compound; space group; system; functional; remark; result; measured
La2Co2Ge; C2/c; -; r2SCAN; With all its spins parallel, the crystal lies 4.2 meV per spin above this order in r2SCAN, which is far less than in the model. So its spins don't follow the model, and none of these values can be relied on; fastest magnon speed 29 km/s; -
platinum(IV) sulfate; C2/m, no. 12; evaluated at temperature T = 300 K; r2SCAN+rVV10; -; "frequency below which heat is carried in 100 nm grains (50%) 73 cm-1; frequency below which heat is carried in 100 nm grains (90%) 316 cm-1"; -
C₉H₁₁N₃O₂S; P-1, no. 2; -; r2SCAN+rVV10 shifted to the HSE06 gap; -; Abbe number 7.9; -
Sr₂PdCu₄Sb₃; P-4m2, no. 115; -; r2SCAN; -; "shear modulus 20.7 GPa; Young's modulus 56.9 GPa; Poisson ratio 0.37; universal anisotropy index 1.4"; -
MnAuZn; P-62m; -; r2SCAN with spin–orbit coupling; -; "magnetic anisotropy constant -6.58 MJ/m³; magnetic anisotropy energy -2.0 meV per magnetic atom"; -
Rb₄PuO₅; I4/m, no. 87; -; r2SCAN; -; electron effective mass 37.00 m_e; -
NiIr₂Zn; C2/m, no. 12; -; r2SCAN; -; "quadrupole coupling size (Ir) 118 MHz; highest NQR line (Ir) 59.3 MHz"; -
RbTi2Br9; P2/c; Nb on Ti's site; HSE06; -; transition level below conduction band (0/-1) 0.39 eV; -
Na₇Al₃O₈; P-1, no. 2; valence-band holes; HSE06 with spin–orbit coupling; The holes are so heavy that they may hop rather than move in bands, which the calculation assumes; "highest power factor over relaxation time (300 K) 3.1 ×10¹⁰ W/(m K² s); highest power factor over relaxation time (600 K) 2.8 ×10¹⁰ W/(m K² s); highest power factor over relaxation time (900 K) 3.2 ×10¹⁰ W/(m K² s)"; -
α-cristobalite-type silica(111)/rhodium(001) interface; -; -; r2SCAN+rVV10; -; spacing 2.48 Å; -
Y₂RuIrGe₂; Pmc2₁, no. 26; -; r2SCAN; -; "field gradient Vzz (Ir) 8.34 ×10²¹ V/m²; field gradient's asymmetry (Ir) 0.33"; -
BaLa₂O₄; Fd-3m, no. 227; Ba-on-La antisite defect (BaLa); r2SCAN with HSE06 band edges; further charges may be stable; "transition level above valence band (0/-1) 0.82 eV; transition level below conduction band (0/-1) 4.01 eV"; -
LaNi₂Ir; R3m, no. 160; Ir-193 Moessbauer spectrometry; r2SCAN; -; "quadrupole splitting (Ir) 4.73 mm/s; field gradient Vzz (Ir) 30.7 ×10²¹ V/m²; field gradient's asymmetry (Ir) 0.00"; -
V₂IrSi; Immm, no. 71; -; r2SCAN; -; "field gradient Vzz (Ir) 36.4 ×10²¹ V/m²; field gradient's asymmetry (Ir) 0.26"; -
spinel Yb₂MnSe₄; -; -; r2SCAN+rVV10; -; "field gradient Vzz (Mn) -0.01 ×10²¹ V/m²; field gradient Vzz (Se) 7.49 ×10²¹ V/m²; field gradient's asymmetry (Se) 0.00"; -
UPd₂Al₃; P6/mmm, no. 191; -; r2SCAN; -; bulk modulus 125 GPa; bulk modulus 159 GPa (powder, 295 K, synchrotron XRD in diamond anvil cell)
Y₅ScAl₃; P-62m, no. 189; -; r2SCAN; -; "states at Fermi level 0.61 per eV per atom; unenhanced Sommerfeld coefficient 12.96 mJ/(mol K²)"; -
MnAuBr₄; P-1, no. 2; -; r2SCAN+U+rVV10; -; "mean Bader charge (Mn) 1.34 e; mean Bader charge (Au) 0.46 e; mean Bader charge (Br) -0.45 e"; -
Cr₂RhIr₅; Amm2, no. 38; -; r2SCAN with spin–orbit coupling; -; "magnetic anisotropy constant 0.14 MJ/m³; magnetic anisotropy energy 0.046 meV per magnetic atom"; -
La₂PtCuGe₄; Amm2, no. 38; -; r2SCAN; -; "field gradient Vzz (Pt) 3.76 ×10²¹ V/m²; field gradient's asymmetry (Pt) 0.17"; -
Sc(NH3)Br3; P-1; electrons; r2SCAN with spin–orbit coupling; The electrons are so heavy that they may hop rather than move in bands, which the calculation assumes; "highest power factor over relaxation time (600 K) 4.7 ×10¹⁰ W/(m K² s); highest power factor over relaxation time (900 K) 4.9 ×10¹⁰ W/(m K² s)"; -
diboron trisulfide; P2₁/c, no. 14; valence-band holes; r2SCAN with spin–orbit coupling; -; "Seebeck coefficient at 600 K (doping 1e+18 per cm³) 667 μV/K; Seebeck coefficient at 600 K (doping 1e+19 per cm³) 469 μV/K; Seebeck coefficient at 600 K (doping 1e+20 per cm³) 275 μV/K; Seebeck coefficient at 600 K (doping 1e+21 per cm³) 122 μV/K"; -
Zr₂AuIn; P4/mmm, no. 123; Au-197 Moessbauer spectrometry; r2SCAN; -; "quadrupole splitting (Au) -1.90 mm/s; field gradient Vzz (Au) -18.0 ×10²¹ V/m²; field gradient's asymmetry (Au) 0.00"; -
Ta2PdPt6; C2/m; -; r2SCAN; -; field gradient's asymmetry (Ta) 0.62; -